Simulation summary

GaAlPAs (R3m), -1% uniaxial strain along [0001] by rSCAN => volume per atom 22 Å^3/atom
AuGeSiP3 (Cm) by PET-OMAD-S (machine-learned potential) => volume per atom 20 Å^3/atom
Y2CF2 (P-3m1, #164) by r2SCAN => volume per atom 15 Å^3/atom
InGa2Te2Se (Cm, #8), biaxially strained by -1.5% in the (001) plane by r2SCAN+D3(BJ) => volume per atom 30 Å^3/atom
AlBP2 (P3m1, #156) by r2SCAN => volume per atom 16 Å^3/atom
SrSnS2 (Pmc21, #26) by rev-vdW-DF2 => volume per atom 27 Å^3/atom
Ga2NAs (R3m), at 6 GPa by PET-OMAD-S (machine-learned potential) => volume per atom 16 Å^3/atom
Sb2Se2Te (R-3m) by PBEsol+D3(BJ) => volume per atom 26 Å^3/atom [experimental value: Sb2Se2Te (R3m): volume = 28.79 Å³/atom (diffraction)]